Simulation summary

MACE-MPA-0 (machine-learned potential) gives orthorhombic CaPbHf2O6 (space group No. 25) an average volume per atom of 14.3 Å³/atom. MACE-MPA-0 (machine-learned potential) gives W5GeSi9 (space group Fmm2) (-1% biaxial strain in the (001) plane) an average volume per atom of 13.5 Å³/atom. PBEsol predicts that ZrSnSe4 (space group P-4m2) has a lattice parameter a of 4.582 Å, a c of 7.006 Å, a ρ of 5.936 g/cm³ and a mean NN distance of 2.661 Å. SevenNet-0 (machine-learned potential) predicts that cubic Au2AgSn (space group No. 225) has a minimum optical phonon frequency ω_min at the Γ point (imaginary modes negative) of 53.97 1/cm. PET-OMat-S (machine-learned potential) predicts that B2 YRh (remark: without LO-TO splitting) has a highest optical phonon frequency at Γ of 136 1/cm. mBJ gives beta-SnS an electron effective mass of 0.23 m_0. Measurements on SnS (orthorhombic, Pnma) find an electron mass of 0.45 m_e (density-of-states). rev-vdW-DF2 gives monoclinic SrSnO2 (space group No. 11) an electron effective mass of 0.93 m_0. vdW-DF2 predicts that trigonal LaBiGa2O6 (space group No. 164) has a harmonic average of the effective mass of holes over crystal directions of 2.391 m_0. r2SCAN+rVV10 predicts that tetragonal SrO2 (space group No. 139) (remark: without LO-TO splitting) has a highest optical phonon frequency at Γ of 935 1/cm. As measured, it has a highest zone-centre phonon of 865 cm⁻¹ (powder, Raman). PET-OMat-S (machine-learned potential) predicts that orthorhombic TiNiAl (space group No. 38) (+1% [010] uniaxial strain) has an average volume per atom of 14.1 Å³/atom. PBEsol predicts that WTeMo2O12 (space group Cm) (-1% biaxial strain in the (001) plane) has a computed direct band gap of 0.994 eV. r2SCAN+rVV10 predicts that Fe3N4 (space group Fd-3m) has a density of states within about 0.4 eV of the Fermi energy of 0.538 states/eV per atom, a near-EF spin polarization of -12.86 % and a largest local magnetic moment (spin contribution) of 2.108 μB. HSE06@PBE gives ReNa2Cl6 (space group R-3) (remark: not the ground state) a magnetic moment of 0.33 μB/atom. PET-OMAD-S (machine-learned potential) gives monoclinic Mg2Zn2Se3Te (space group No. 6) a bulk elastic modulus of 49 GPa. EAM (force field) predicts that rhombohedral CoNiAl2 (space group No. 160) (remark: doubtful: it relaxed to a cell whose proportions differ from the given one's by over 8%) has an arithmetic mean of the Voigt and Reuss shear moduli of 36.83 GPa, a modulus of elasticity (Hill average) of 95.40 GPa, an elastic stiffness constant C11 of 126.2 GPa, an elastic stiffness constant C12 of 50.90 GPa, an elastic stiffness constant C13 of 48.01 GPa and an elastic stiffness constant C33 of 154.4 GPa. GW (G0W0@PBE) predicts that orthorhombic SnSiO4 (space group No. 65) (+1.6% [100] uniaxial strain) has a computed bandgap energy of 3.97 eV. PBEsol predicts that orthorhombic CaI2 (space group No. 58) has a computed bandgap energy of 3.33 eV. When CaI2 (P-3m1) is measured, the band gap is 6.0 eV. PBE predicts that orthorhombic MgZnO2 (space group No. 31) (-2.4% [001] uniaxial strain) (remark: without LO-TO splitting) has a highest optical phonon frequency at Γ of 604 1/cm. rVV10 predicts that WMoS4 (space group P-3m1) has an average volume per atom of 18.6 Å³/atom. PBE+D3(BJ) predicts that double perovskite Ba2ScNbO6 (space group No. 225) has a formation energy of -3.21 eV per atom. PBE+D3(BJ) gives hexagonal WMoP2Br2 (space group No. 187) a density of states within about 0.2 eV of the Fermi energy of 0.918 states/eV per atom. PBE gives tetragonal Cd2SSe (space group No. 123) an average volume per atom of 22.3 Å³/atom. PBEsol gives a two-dimensional structure of SnSeTe (under an in-plane biaxial strain of +3.6%) (remark: doubtful) an E_vac − E_VBM of 5.33 eV. PBEsol predicts that trigonal WMoSe4 (space group No. 164) (pressurized to 6 GPa) has a harmonic average of the effective mass of holes over crystal directions of 0.791 m_0. PBE predicts that trigonal SrBa2F6 (space group No. 164) (remark: doubtful) has a harmonic average of the effective mass of holes over crystal directions of 4.951 m_0. LDA gives a two-dimensional structure of HfZrSe4 (uniaxial Δa/a0 = +3%, with a the shortest lattice vector) a minimum optical phonon frequency ω_min at the Γ point (imaginary modes negative) of 50.90 1/cm. PBEsol gives cubic Ta4AlTe4Se4 (space group No. 216) (remark: doubtful: the average over energy may be far from the value at the Fermi level itself, and can even change the other way) a density of states within about 0.4 eV of the Fermi energy of 0.583 states/eV per atom. LDA predicts that AlIn3PSb3 (space group R3m) has an elastic stiffness constant C33 of 100.5 GPa, an elastic stiffness constant C44 of 22.43 GPa, a Poisson's ratio (Voigt–Reuss–Hill average) of 0.288, a Vickers hardness (empirical model) of 3.976 GPa, a longitudinal acoustic velocity (polycrystalline average) of 4.070 km/s and a S-wave velocity of the polycrystalline material of 2.222 km/s. LDA predicts that B3 HfN has an average volume per atom of 14.1 Å³/atom. Experimentally, HfN (Fm-3m) has a volume of 11.53 Å³/atom (diffraction). PBE predicts that LiNbO2 (space group P63/mmc) has a computed direct band gap of 1.574 eV. PBEsol gives zinc blende BeS (+1.5% [001] uniaxial strain) a total energy per atom referenced to zero strain of 1.201 meV per atom and an axial stress under uniaxial loading (tensile positive) of 1.861 GPa. PBEsol gives cubic Zr4Co7Ge6 (space group No. 229) a density of states within about 0.4 eV of the Fermi energy of 0.494 states/eV per atom.